Crystal  Symmetry  System  Theory  Calculated band gap [eV]  measured
delafossite ScCuO2  R-3m, no. 166  uniaxial strain ε = -0.8% along [1-100]  HSE06 hybrid DFT  3.58  unstrained ScCuO2 (3-layer polytype, R-3m): optical gap = 3.88 eV (powder, UV-vis absorption spectra)